Simulation summary

* HfNbO₄ (space group Pc, no. 7): SevenNet-l3i5 (machine-learned potential) compression modulus 182 GPa
* CuAu2TeS3I (space group Cm): PBE compression modulus 18 GPa
* W2Mo2S7Te (space group P3m1): GFN1-xTB (tight binding) compression modulus 65 GPa
* RbCuTaN2 (space group P-4m2): MACE-MPA-0 (machine-learned potential) compression modulus 52 GPa
* orthorhombic RuIr$_{2}$Ni$_{3}$Si$_{3}$ (space group #38): SevenNet-l3i5 (machine-learned potential) compression modulus 248 GPa
* w-BN: PBEsol compression modulus 386 GPa [experimental value: bulk modulus 375 GPa (synchrotron powder diffraction in a diamond anvil cell to 66 GPa)]
* B4P2AsSb (space group Pmm2): MACE-MPA-0 (machine-learned potential) compression modulus 158 GPa
* tetragonal TiCo$_{4}$Al$_{8}$ (space group #139): SevenNet-0 (machine-learned potential) compression modulus 132 GPa
* trigonal Co$_{2}$NBr (space group #156): MACE-MPA-0 (machine-learned potential) compression modulus 57 GPa
* cubic PdAu$_{7}$ (space group #225): PBE compression modulus 144 GPa
* zinc blende CdSe (space group #216): SevenNet-0 (machine-learned potential) compression modulus 45 GPa [experimental value: CdSe (wurtzite, P63mc): bulk modulus 53 GPa]
* α′-Ag$_{3}$In: PET-OMat-S (machine-learned potential) compression modulus 76 GPa
* trigonal In$_{4}$Te$_{2}$SeS (space group #156): PET-OMat-S+D3(BJ) (machine-learned potential) compression modulus 27 GPa
* trigonal ScCu$_{2}$GaO$_{4}$ (space group #164): PBE compression modulus 140 GPa
* Mg2CuCd (space group Fm-3m): LDA compression modulus 71 GPa
* L10 PtZn (space group #123): PBE compression modulus 176 GPa
* C15 CsBi$_{2}$, with the lattice vectors of RbBi$_{2}$: PET-OMat-S (machine-learned potential) compression modulus 34 GPa
* hexagonal Cs$_{3}$Cl$_{2}$Br (space group #187): PBE compression modulus 11 GPa
* SbGaAl2N4 (space group Pm): MACE-MPA-0 (machine-learned potential) compression modulus 128 GPa
* diamond-cubic Ge: LDA compression modulus 73 GPa [experimental value: bulk modulus 77.2 GPa]
* WTiO4 (space group Cmmm): PBE compression modulus 238 GPa
* tetragonal Bi$_{2}$O$_{2}$Se (space group #139): PBEsol compression modulus 87 GPa
* Sc2YN3 (space group I4/mmm): SevenNet-l3i5 (machine-learned potential) compression modulus 172 GPa
* cubic CsMnF$_{3}$ (space group #221): PBE+U compression modulus 66 GPa
* MgBr2 (space group R-3m), on the lattice of MgCl2: revPBE+D3 compression modulus 62 GPa
* tetragonal ordered GaAs$_{0.5}$Sb$_{0.5}$ (space group #115), with the lattice vectors of In$_{2}$AsSb: LDA compression modulus 20 GPa
* rhombohedral HgZnSSe (space group #160): PBE compression modulus 53 GPa
* monoclinic Si$_{2}$Ge$_{2}$C (space group #8): PET-OMAD-S (machine-learned potential) compression modulus 108 GPa
* tetragonal Mg$_{2}$HgSeTe$_{2}$ (space group #119), with the lattice vectors of Cd$_{2}$HgSeTe$_{2}$: PBEsol compression modulus 35 GPa
* orthorhombic TaNb$_{5}$P$_{6}$ (space group #25): PET-OMAD-S (machine-learned potential) compression modulus 178 GPa
* rhombohedral Ta$_{5}$W$_{2}$C$_{7}$ (space group #166): PBE compression modulus 334 GPa
* tetragonal RhCoAl$_{2}$ (space group #123): MACE-MPA-0 (machine-learned potential) compression modulus 197 GPa